Computed values

HSE06+D3(BJ) run on As2OS (P-1) finished: volume = 20 Å³ per atom
r2SCAN+rVV10 run on AgCu4Ni3 (Pmm2) finished: volume = 12 Å³ per atom
SevenNet-l3i5 (machine-learned potential) run on Ta8Ni (I4/mmm) finished: volume = 18 Å³ per atom
rev-vdW-DF2 run on Se2TeTi (Pm) finished: volume = 23 Å³ per atom
PBEsol run on HfNiPd (I4mm) finished: volume = 15 Å³ per atom
PBEsol run on barium bismuth oxyborate (C2/m) finished: volume = 15 Å³ per atom
r2SCAN run on BC3Cr8 (C2) finished: volume = 9 Å³ per atom
PET-OMAD-S+D3(BJ) (machine-learned potential) run on Hf3TiS2Se6 (C2) finished: volume = 21 Å³ per atom
PBEsol run on BeSeTeZn (Pmc21) finished: volume = 22 Å³ per atom
mBEEF run on Ge4Hf4NbV (P4/m) finished: volume = 17 Å³ per atom
PBEsol run on Au4Ga8MnRe3 (Fmm2) finished: volume = 16 Å³ per atom
r2SCAN run on Cl6InRbSn (P312) finished: volume = 34 Å³ per atom
PET-MAD-S 1.6+D3(BJ) (machine-learned potential) run on geikielite (MgTiO3) (R-3) finished: volume = 10 Å³ per atom; vs measured: volume 10.25 Å³/atom (diffraction)
r2SCAN run on AuCoSn6 (R-3) finished: volume = 24 Å³ per atom
BEEF-vdW run on SiTiZr (P4/nmm) finished: volume = 18 Å³ per atom
MACE-MPA-0 (machine-learned potential) run on CsNa2TaSe4 (I-42m) finished: volume = 34 Å³ per atom